Simulation summary

Calculations on MgYInSiO6 (R3) with HSE06 yield a density of 5.697 g/cm³, a mean distance to the nearest neighbour of 1.889 Å, a lattice constant a of 5.243 Å, a lattice constant c of 12.94 Å, a mean distance from Y to its 3 nearest neighbours of 2.177 Å and a mean distance from In to its 3 nearest neighbours of 2.134 Å.
Calculations on Cd2Mg4S5O (No. 8) with r²SCAN yield a density of 3.216 g/cm³, a mean distance to the nearest neighbour of 2.314 Å, a lattice constant a of 20.45 Å, a lattice constant b of 3.920 Å, a lattice constant c of 6.803 Å and a β of the conventional cell of 109.3 °.
With PBEsol, we obtain for MgPb4Se2S3 (No. 44) a density of 7.260 g/cm³, a mean distance to the nearest neighbour of 2.832 Å, a lattice constant a of 4.090 Å, a lattice constant b of 5.934 Å, a lattice constant c of 20.87 Å and a mean distance from S to its 6 nearest neighbours of 2.918 Å.
Calculations on the nickel zirconium fluoride NiZrF6 (No. 148) with PBEsol yield a density of 3.545 g/cm³, a mean distance to the nearest neighbour of 1.984 Å, a lattice constant a of 5.569 Å, a lattice constant c of 13.81 Å and a mean distance from the Ni site to its 6 nearest neighbours of 1.980 Å.
With r²SCAN, we obtain for CaCdBr2 (R-3m) a density of 3.084 g/cm³, a mean distance to the nearest neighbour of 3.158 Å, a lattice constant a of 4.183 Å and a mean distance from the Cd site to its 8 nearest neighbours of 4.127 Å.
With r²SCAN, we obtain for the strontium cadmium zinc silicide SrCdZnSi2 (No. 119) a density of 5.125 g/cm³, a mean distance to the nearest neighbour of 2.682 Å, a lattice constant a of 4.462 Å, a lattice constant c of 10.47 Å and a mean distance from the Cd site to its 4 nearest neighbours of 2.651 Å.
Calculations on SiTeS4 (No. 10) with r2SCAN+D3(BJ) yield a density of 3.658 g/cm³, a mean distance to the nearest neighbour of 2.384 Å, a lattice constant a of 5.872 Å, a lattice constant b of 3.485 Å, a lattice constant c of 6.299 Å and a β of the conventional cell of 91.32 °.
Calculations on LuZrZn6 intermetallic (No. 187) with r²SCAN yield a density of 8.259 g/cm³, a mean distance to the nearest neighbour of 2.728 Å, a lattice constant a of 5.935 Å, a lattice constant c of 4.340 Å and a mean distance from the Lu site to its 12 nearest neighbours of 2.910 Å.
Calculations on TiPtAuLi intermetallic (No. 119) with r²SCAN yield a density of 12.28 g/cm³, a mean distance to the nearest neighbour of 2.698 Å, a lattice constant a of 4.405 Å, a lattice constant c of 6.229 Å and a mean distance from the Li site to its 12 nearest neighbours of 2.837 Å.
Calculations on La3Mg2Ga (P-3m1) with PBEsol yield a density of 5.286 g/cm³, a mean distance to the nearest neighbour of 3.276 Å, a lattice constant a of 5.408 Å, a lattice constant c of 6.636 Å and a mean distance from the Mg site to its 14 nearest neighbours of 3.530 Å.
Calculations on CrNi5 intermetallic (No. 65) with r²SCAN yield a density of 8.823 g/cm³, a mean distance to the nearest neighbour of 2.466 Å, a lattice constant a of 3.506 Å, a lattice constant b of 10.52 Å, a lattice constant c of 3.526 Å and a mean distance from the Cr site to its 12 nearest neighbours of 2.489 Å.
Calculations on TaCu2Al (P4/mmm) with r²SCAN yield a density of 9.909 g/cm³, a mean distance to the nearest neighbour of 2.701 Å, a lattice constant a of 3.847 Å, a lattice constant c of 3.793 Å and a mean distance from the Ta site to its 12 nearest neighbours of 2.708 Å.
With PBEsol, we obtain for iron diboride (FeB2) (No. 191) a density of 6.080 g/cm³, a mean distance to the nearest neighbour of 1.901 Å, a lattice constant a of 3.035 Å, a lattice constant c of 2.652 Å and a mean distance from the Fe site to its 12 nearest neighbours of 2.198 Å. When it is measured, a = 3.045, c = 3.035 Å (diffraction).
With r²SCAN, we obtain for TiZr2Si2 (P4/mbm) a density of 5.379 g/cm³, a mean distance to the nearest neighbour of 2.598 Å, a lattice constant a of 6.865 Å, a lattice constant c of 3.753 Å and a mean distance from the Zr site to its 6 nearest neighbours of 2.770 Å.
With r2SCAN+rVV10, we obtain for WMoTe3Se (No. 8) a density of 8.402 g/cm³, a mean distance to the nearest neighbour of 2.662 Å and a mean distance from Te to its 3 nearest neighbours of 2.715 Å.
Calculations on CaMg2P2O8 (No. 147) with r²SCAN yield a density of 2.658 g/cm³, a mean distance to the nearest neighbour of 1.654 Å, a lattice constant a of 5.152 Å, a lattice constant c of 7.575 Å and a mean distance from the Ca site to its 6 nearest neighbours of 2.395 Å.
Calculations on Ge2In2S5 (No. 164) with r2SCAN+rVV10 yield a density of 4.490 g/cm³, a mean distance to the nearest neighbour of 2.529 Å, a lattice constant a of 3.733 Å, a lattice constant c of 16.41 Å and a mean distance from the S site to its first shell of neighbours of 2.592 Å.
With r²SCAN, we obtain for the titanium tantalum niobium carbide TiTaNbC3 (No. 99) a density of 9.108 g/cm³, a mean distance to the nearest neighbour of 2.173 Å, a lattice constant a of 3.136 Å, a lattice constant c of 13.27 Å and a mean distance from the Ti site to its 6 nearest neighbours of 2.200 Å.
With r²SCAN, we obtain for pretulite (scandium(III) phosphate) a density of 3.686 g/cm³, a mean distance to the nearest neighbour of 1.639 Å, a lattice constant a of 6.592 Å, a lattice constant c of 5.802 Å and a mean distance from P to its 4 nearest neighbours of 1.535 Å. Experimentally, ScPO4 (I41/amd) has a density of 3.71 g/cm³ (pretulite, calculated from X-ray cell) and a = 6.573, c = 5.792 Å (powder X-ray diffraction).
With r²SCAN, we obtain for zinc-blende cadmium(II) selenide ((110) biaxial strain, ε = +1%) a density of 5.442 g/cm³, a mean distance to the nearest neighbour of 2.664 Å, a shortest distance from Se to its first shell of neighbours of 2.664 Å, a longest distance from Se to its first shell of neighbours of 2.670 Å and a strain normal to the (110) plane of -0.995 %. Experiment gives unstrained CdSe (zincblende, F-43m) a density of 5.67 g/cm³.
Calculations on diindium trioxide (In2O3) (No. 12) with r²SCAN yield a density of 7.531 g/cm³, a mean distance to the nearest neighbour of 2.135 Å, a lattice constant a of 13.69 Å, a lattice constant b of 3.300 Å, a lattice constant c of 8.298 Å and a β of the conventional cell of 101.5 °. Measurements on In2O3 (cubic, Ia-3) find a density of 7.18 g/cm³ (298 K).
Calculations on Cd3ZnSTe3 (P3m1) with r²SCAN yield a density of 5.479 g/cm³, a mean distance to the nearest neighbour of 2.662 Å, a lattice constant a of 4.429 Å, a lattice constant c of 14.58 Å and a mean distance from the Zn site to its 4 nearest neighbours of 2.679 Å.
With r²SCAN, we obtain for Co2RhNi3Cd6 (Immm) a density of 9.678 g/cm³, a mean distance to the nearest neighbour of 2.693 Å, a lattice constant a of 4.430 Å, a lattice constant b of 6.239 Å, a lattice constant c of 13.30 Å and a mean distance from the Cd site to its 14 nearest neighbours of 2.890 Å.
With PBEsol, we obtain for Pr2Zn2Al4SiGe (No. 38) a density of 5.578 g/cm³, a mean distance to the nearest neighbour of 2.581 Å, a lattice constant a of 5.829 Å, a lattice constant b of 5.873 Å, a lattice constant c of 10.80 Å and a mean distance from the Pr site to its 16 nearest neighbours of 3.283 Å.
Calculations on RbBiSeTe (No. 160) with r²SCAN yield a density of 5.834 g/cm³, a mean distance to the nearest neighbour of 3.151 Å, a lattice constant a of 4.454 Å, a lattice constant c of 24.89 Å and a mean distance from the Rb site to its 6 nearest neighbours of 3.562 Å.
With PBEsol, we obtain for HfTiTa8Mo2 (P-1) a density of 14.85 g/cm³, a mean distance to the nearest neighbour of 2.764 Å, a lattice constant a of 5.380 Å, a lattice constant b of 6.453 Å, a lattice constant c of 7.166 Å and a mean distance from Ti to its 8 nearest neighbours of 2.849 Å.
With r²SCAN, we obtain for Ba2Pb2As2O (I4/mmm) a density of 6.917 g/cm³, a mean distance to the nearest neighbour of 2.793 Å, a lattice constant a of 4.953 Å, a lattice constant c of 16.73 Å and a mean distance from the Pb site to its 2 nearest neighbours of 2.476 Å.
With r²SCAN, we obtain for the copper zinc nitride Cu6Zn2N (No. 225) a density of 8.325 g/cm³, a mean distance to the nearest neighbour of 2.105 Å, a lattice constant a of 7.487 Å and a mean distance from the Cu site to its first shell of neighbours of 1.950 Å.
Calculations on TaCo2Ni (P4/mmm) with r²SCAN yield a density of 12.54 g/cm³, a mean distance to the nearest neighbour of 2.545 Å, a lattice constant a of 3.659 Å, a lattice constant c of 3.537 Å and a mean distance from the Co site to its 12 nearest neighbours of 2.559 Å.
Calculations on lanthanum sulfochloride (LaSCl) (No. 62) with r²SCAN yield a density of 4.748 g/cm³, a mean distance to the nearest neighbour of 2.907 Å, a lattice constant a of 7.449 Å, a lattice constant b of 4.304 Å, a lattice constant c of 9.006 Å and a mean distance from S to its 5 nearest neighbours of 3.112 Å. Experiment gives LaSCl (orthorhombic, α-CeSI type, Pbca) a density of 4.16 g/cm³ (X-ray density, X-ray powder diffraction).
With r²SCAN, we obtain for the yttrium aluminum silicide YAlSi2 (No. 164) a density of 3.637 g/cm³, a mean distance to the nearest neighbour of 2.579 Å, a lattice constant a of 4.108 Å, a lattice constant c of 10.75 Å and a mean distance from the Y site to its 12 nearest neighbours of 3.142 Å.
Calculations on Nb3Ir2NiZnAl2 (No. 38) with r²SCAN yield a density of 10.27 g/cm³, a mean distance to the nearest neighbour of 2.600 Å, a lattice constant a of 2.925 Å, a lattice constant b of 12.65 Å, a lattice constant c of 7.349 Å and a mean distance from the Nb site to its 13 nearest neighbours of 2.839 Å.